Calculated properties

According to SevenNet-0 (machine-learned potential), Ir substituting for Ti in alpha-Ti (P63/mmc) (1 in 36) has a substitution energy E_sub of -2.43 eV.
At the HSE level, the neutral oxygen vacancy (2-fold site) in ZnV2O6 (Amm2) (cell size N_atoms = 36) shows a calculated widest gap in the density of states around E_F of 1.639 eV, a calculated gap between the highest occupied and lowest unoccupied levels of 0.534 eV, a cell spin magnetic moment of 2 μB and a maximum spin magnetic moment on a single atom of 0.940 μB. As measured, undoped ZnV2O6 (C2/m) has a band gap of 2.09 eV (powder, diffuse reflectance).
According to r2SCAN+D3(BJ), tantalum substituting for zirconium in ZrSnPtS6 (P3m1) (substitution level 1/4) has a calculated widest gap in the density of states around E_F of 0.503 eV and a calculated gap between the highest occupied and lowest unoccupied levels of 0.000 eV.
At the r²SCAN level, Ni3Au3Te8 (R-3m) shows an a-axis lattice constant of 7.827 angstrom and a lattice parameter c of 19.85 angstrom.
According to SG4, Ag3AuIn8 (P422) has a highest Γ-point phonon frequency of the simulation cell of 171.3 cm⁻¹ and a ΔH_mix relative to AgIn2 (I4/mcm) and AuIn2 (I4/mcm) of -3.995 meV per atom.
According to optB88-vdW, Na2ZnTiSSe3 (Cm) has a calculated band-gap energy of 0.61 eV.
According to LDA, the Y5SiSe4(100) surface (I4/m) (18.1 Å thick film) has an average DOS within approximately ±0.2 eV of the Fermi level of 0.402 states/eV per atom.
At the GGA-PBEsol level, Si4CSn3 (P-4m2) shows a V/N of 21.7 Å^3/atom.
According to GGA-PBEsol, the ordered Ga0.5Al0.5P0.5Sb0.5(010) surface (Cm) (6.1 Å thick film) has an ionization energy of 5.19 eV.
According to MS1, KNa2CrO4 (I-42m) has an average DOS within approximately ±0.4 eV of the Fermi level of 0.181 states/eV per atom, an electron spin polarization in an energy window around E_F of 100 % and a maximum spin magnetic moment on a single atom of 0.887 μB.
According to HSE, the K2HOBr(100) surface (P21/m) (19.0 Å thick film) has a surface formation energy of 0.19 J m-2.
At the HSE level, Na substituting for Ti in rock-salt TiN (Fm-3m) (1 in 27) (remark: doubtful: it includes the strain energy of another functional's geometry) shows a substitution energy E_sub of 3.07 eV.
At the r²SCAN level, a neutral Se vacancy in Rb2Mn3Se4 (Ibam) (36-atom cell) (remark: not the ground state) shows a calculated widest gap in the density of states around E_F of 0.870 eV and a calculated gap between the highest occupied and lowest unoccupied levels of 0.870 eV.
According to PBEsol+D3(BJ), the CsCaSbCl6(11-20) surface (P312) (10.5 Å thick film) has an ionization energy of 6.67 eV.
At the r2SCAN+rVV10 level, Sc2Rh4ZnSn (R-3m) shows a formation energy from the elements of -0.93 eV atom⁻¹.
According to r²SCAN, Sn substituting for Al in VNi2Al (Fm-3m) (1 in 8) has an average DOS within approximately ±0.4 eV of the Fermi level of 0.899 states/eV per atom.
At the PET-OMat-S (machine-learned potential) level, phosphorus substituting for nitrogen in La2PtN2 (I4/mmm) (substitution level 1/10) shows a substitution energy E_sub of 0.91 eV.
According to MACE-MPA-0 (machine-learned potential), LaYO3 (R-3) has a V/N of 16.4 Å^3/atom.
According to r²SCAN, a neutral scandium-on-hafnium antisite defect in ScHfPtPd (F-43m) (cell size N_atoms = 32) has an average DOS within approximately ±0.4 eV of the Fermi level of 0.723 states/eV per atom.
At the HISS level, gold substituting for zinc in ordered Mg0.25Hg0.5Zn0.25S (R3m) (substitution level 1/4) (remark: doubtful) shows a cell spin magnetic moment of 1 μB.
At the HSE12s level, the Y6AsSe5(010) surface (C2/m) (6.0 Å thick film) (remark: doubtful: it includes the strain energy of another functional's geometry) shows a surface formation energy of 0.88 J m-2.
At the r²SCAN level, CaMg5InGa (C2/c) shows an average DOS within approximately ±0.4 eV of the Fermi level of 0.314 states/eV per atom.
According to HISS, the Pd2Au2Al(110) surface (I4/mmm) (8.2 Å thick film) has an electron work function of 4.87 eV.
According to GGA-PBEsol, the CsTl2NbTe4(001) surface (I-42m) (4.5 Å thick film) has a surface formation energy of 0.11 J m-2.
According to SevenNet-l3i5 (machine-learned potential), the Ca5Pt2(001) surface (C2/c) (7.5 Å thick film) has a surface formation energy of 0.47 J m-2.
At the r²SCAN level, L12 Ag3In shows an average DOS within approximately ±0.2 eV of the Fermi level of 0.290 states/eV per atom and a mean Fermi speed of 12.68 10⁵ m/s.
According to r²SCAN, ErAu2Sn (I4/mmm) has a magnetic moment per atom of 0.70 μ_B/atom.
At the r²SCAN level, Cr substituting for Zn in wurtzite ZnS (P63mc) (5.56% Cr) shows a cell spin magnetic moment of 4 μB and a maximum spin magnetic moment on a single atom of 3.470 μB.
At the r2SCAN+D3(BJ)-ATM level, the VAlO3(100) surface (P21/m) (9.8 Å thick film) (remark: not the ground state) shows a magnetic moment per atom of 0.40 μ_B/atom.
At the r2SCAN-L level, a 2D sheet of Ga2S2Te (R-3m) (thickness 1 layer) shows an average DOS within approximately ±0.2 eV of the Fermi level of 0.233 states/eV per atom.
According to DD-PBE0, the neutral tellurium self-interstitial in TeBr4 (P-1) (cell size N_atoms = 30) has a calculated widest gap in the density of states around E_F of 2.268 eV and a calculated gap between the highest occupied and lowest unoccupied levels of 2.268 eV.
According to r²SCAN, BaPt4Si4 (I4/m) has an a-axis lattice constant of 8.503 angstrom, a lattice parameter c of 4.604 angstrom, a theoretical density of 10.28 g/cm³, a ⟨d_NN⟩ of 2.496 angstrom and a minimum nearest-neighbour distance of 2.398 angstrom.